Computed values

[DFT (PBEsol)] α-Si3N4 (space group P31c), C substituting for N (site 4 of 4), 1 in 16: length of lattice vector a = 7.811 Å, c = 5.639 Å, avg. dopant–NN distance (3 neighbors) = 1.813 Å, volume change per atom = 1.028 %
[DFT (PBEsol)] Zn2STe (space group P3m1): length of lattice vector a = 4.032 Å, c = 6.634 Å, theoretical density = 5.164 g cm⁻³, ⟨d_NN⟩ = 2.399 Å, minimum interatomic distance = 2.313 Å
[DFT-LDA] manganese(II) chromite (MnCr2O4) (space group I41md): length of lattice vector a = 5.875 Å, c = 8.026 Å
[DFT (PBE)] Hg6Si2O7, sheet: length of lattice vector a = 5.698 Å, length of lattice vector b = 9.814 Å, thickness d from the bottommost to the topmost atom = 4.407 Å
[PBE+D3(BJ)] TaMoS2Se2 (space group P-6m2), point defect I_S, 1 of 8 replaced: length of lattice vector a = 3.307 Å, c = 12.64 Å, avg. dopant–NN distance (3 neighbors) = 2.820 Å, volume change per atom = 3.795 %
[r2SCAN meta-GGA] Si7C (space group P-1), N substituting for C, 1 in 4: length of lattice vector a = 3.729 Å, length of lattice vector b = 6.322 Å, c = 12.04 Å, avg. dopant–NN distance (4 neighbors) = 2.136 Å, volume change per atom = 0.769 %
[r2SCAN meta-GGA] InScYN3 (space group Imm2): length of lattice vector a = 3.322 Å, length of lattice vector b = 4.723 Å, c = 9.880 Å
[r2SCAN meta-GGA] MnLi2N2 (space group P-3m1): length of lattice vector a = 3.000 Å, c = 5.304 Å
[DFT (PBEsol)] lonsdaleite-type elemental tin, point defect Sb_Sn, 1 of 36 replaced: length of lattice vector a = 4.620 Å, c = 7.582 Å, avg. dopant–NN distance (4 neighbors) = 2.886 Å, volume change per atom = 0.421 %
[DFT-LDA] Ga6N3AsP2 (space group P31m), Zn substituting for Ga (next to 3 N), 5.56% Zn: length of lattice vector a = 6.016 Å, c = 5.887 Å, avg. dopant–NN distance (3 neighbors) = 2.163 Å, volume change per atom = -0.636 %
[DFT (PBEsol)] In3GaP4 (space group Amm2), Cd substituting for In (site 2 of 2), 1 in 12: length of lattice vector a = 4.055 Å, length of lattice vector b = 8.165 Å, c = 11.57 Å, avg. dopant–NN distance (4 neighbors) = 2.500 Å, volume change per atom = -0.296 %
[PBE+D3(BJ)] WNbS3Te (space group P3m1), point defect Ta_W, 1 of 4 replaced: length of lattice vector a = 3.306 Å, c = 12.46 Å, avg. dopant–NN distance (6 neighbors) = 2.468 Å, volume change per atom = 2.485 %
[DFT (PBE)] tetragonal lead(II) titanate: length of lattice vector a = 3.840 Å, c = 4.774 Å [experiment: a = 3.897, c = 4.144 Å (tetragonal)]
[PBE+D3(BJ)] Sb2SSeI2 (space group Pmc21): length of lattice vector a = 4.081 Å, length of lattice vector b = 10.26 Å, c = 8.550 Å, theoretical density = 5.646 g cm⁻³, ⟨d_NN⟩ = 2.765 Å, mean interlayer spacing ⟨d⟩ = 10.26 Å
[DFT (PBEsol)] AgAl (space group R-3m): length of lattice vector a = 2.920 Å, c = 13.18 Å
[DFT (PBE)] TiVSi4 (space group Amm2), Mn substituting for V, 1 in 6: length of lattice vector a = 3.574 Å, length of lattice vector b = 3.484 Å, c = 13.18 Å, avg. dopant–NN distance (10 neighbors) = 2.575 Å, volume change per atom = -0.349 %
[DFT (PBEsol)] C11b tungsten silicide, point defect Mo_W, doped at 1 in 9, biaxially strained by -1.2% in the (001) plane: length of lattice vector a = 3.165 Å, c = 7.853 Å, avg. dopant–NN distance (10 neighbors) = 2.594 Å, volume change per atom = 0.000 %
[DFT (PBE)] Pt4GeSi3 (space group Pm), point defect Zn_Si (site 2 of 3), 1 of 12 replaced: length of lattice vector a = 5.678 Å, length of lattice vector b = 3.653 Å, c = 6.077 Å, avg. dopant–NN distance (8 neighbors) = 2.679 Å, volume change per atom = -0.075 %
[PBE+D3(BJ)] 2H-WSSe (space group P63mc): length of lattice vector a = 3.214 Å, c = 12.42 Å, theoretical density = 8.814 g cm⁻³, ⟨d_NN⟩ = 2.451 Å, mean interlayer spacing ⟨d⟩ = 6.211 Å
[DFT (PBE)] TaMoN (space group P4/nmm): length of lattice vector a = 3.095 Å, c = 7.839 Å, theoretical density = 12.87 g cm⁻³, ⟨d_NN⟩ = 2.194 Å, minimum interatomic distance = 2.185 Å [experiment: a = 3.081, c = 7.8 Å (diffraction)]
[DFT (PBE)] Sn2HfSiO8 (space group C2/m): length of lattice vector a = 9.241 Å, length of lattice vector b = 6.238 Å, c = 4.733 Å
[DFT (PBE)] Eu2HgCd (space group I4/mmm): length of lattice vector a = 5.526 Å, c = 7.807 Å, theoretical density = 8.594 g cm⁻³, ⟨d_NN⟩ = 3.383 Å, avg. distance from Eu to its 8 NNs = 3.383 Å
[DFT (PBEsol)] WReO6 (space group P4/mmm), Cl substituting for O (next to 2 W), 8.33% Cl: length of lattice vector a = 5.296 Å, c = 3.860 Å, avg. dopant–NN distance (2 neighbors) = 2.343 Å, volume change per atom = -0.362 %
[DFT (PBEsol)] MnGa4 (space group R-3m), Zn substituting for Ga, 1 in 24: length of lattice vector a = 7.810 Å, c = 4.805 Å, avg. dopant–NN distance (2 neighbors) = 2.443 Å, volume change per atom = -0.257 %
[DFT (PBEsol)] InAl4Sb5 (space group Cm), Ti substituting for Al (site 3 of 4), 1 in 12: length of lattice vector a = 7.654 Å, length of lattice vector b = 4.420 Å, c = 18.18 Å, avg. dopant–NN distance (4 neighbors) = 2.699 Å, volume change per atom = 0.423 %
[DFT (PBEsol)] TiHfSi2 (space group R-3m), point defect Nb_Ti, 1 of 8 replaced: length of lattice vector a = 3.751 Å, c = 16.98 Å, avg. dopant–NN distance (6 neighbors) = 2.556 Å, volume change per atom = 0.502 %
[r2SCAN meta-GGA] Al4NPAs2 (space group Cm), point defect Sb_P, 1 of 4 replaced: length of lattice vector a = 13.90 Å, length of lattice vector b = 3.795 Å, c = 6.504 Å, avg. dopant–NN distance (4 neighbors) = 2.564 Å, volume change per atom = 2.478 %
[DFT (PBEsol)] rutile germanium(IV) oxide (space group P42/mnm): length of lattice vector a = 4.428 Å, c = 2.884 Å, theoretical density = 6.145 g cm⁻³, ⟨d_NN⟩ = 1.884 Å, minimum interatomic distance = 1.884 Å [experiment: a = 4.4, c = 2.87 Å (C4 (rutile) type), density 6.2777 g/cm³ (rutile, 298 K, X-ray density)]
[DFT (PBE)] Al2GaInO6 (space group R3), point defect Pb_Ga, 1 of 4 replaced: length of lattice vector a = 5.108 Å, c = 13.99 Å, avg. dopant–NN distance (6 neighbors) = 2.325 Å, volume change per atom = 4.039 %
[DFT (PBEsol)] NbTaAsP (space group Cm): length of lattice vector a = 11.94 Å, length of lattice vector b = 3.363 Å, c = 10.16 Å
[DFT (PBEsol)] Sn2CuAu, slab model of the (10-10) surface, ~7 Å thick: length of lattice vector a = 4.231 Å, length of lattice vector b = 5.233 Å, ⟨d_NN⟩ = 2.634 Å, thickness d from the bottommost to the topmost atom = 5.672 Å
[DFT (PBE)] SiGe (space group Cm): length of lattice vector a = 17.26 Å, length of lattice vector b = 3.975 Å, c = 7.939 Å, angle between the a and c axes of the conventional cell = 103.3 °